At the PBEsol+D3(BJ) level, bismuth oxyselenide [I4/mmm, tetragonal] shows an average electron effective mass of 0.16 m_e. In experiments on Bi2O2Se (I4/mmm), the electron mass is 0.17 m_e (tetragonal anti-ThCr2Si2 type, single crystal, in the basal plane, Shubnikov-de Haas).

At the PBEsol level, KZn2I5 [C2, monoclinic] shows an average electron effective mass of 0.32 m_e.

At the TASK level, LuNi2TaO6 [R3, rhombohedral] (remark: doubtful) shows an average electron effective mass of 3.90 m_e.

According to r2SCAN+D3(BJ), Zn5HgSiO8 [Immm, orthorhombic] has an average electron effective mass of 0.23 m_e.

At the HSE06 level, MgPb4SSe4 [I4/m, tetragonal] shows an average electron effective mass of 0.21 m_e.

According to vdW-DF-cx, Mg2AgAlTe4 [I-42m] (-0.5% biaxial strain in the (100) plane) has an average electron effective mass of 0.15 m_e.

At the PBEsol level, Mg2SnSe4 [I-42m, tetragonal] shows an average electron effective mass of 0.22 m_e.

At the r²SCAN level, AlBNP [C2/m] shows an average electron effective mass of 0.57 m_e.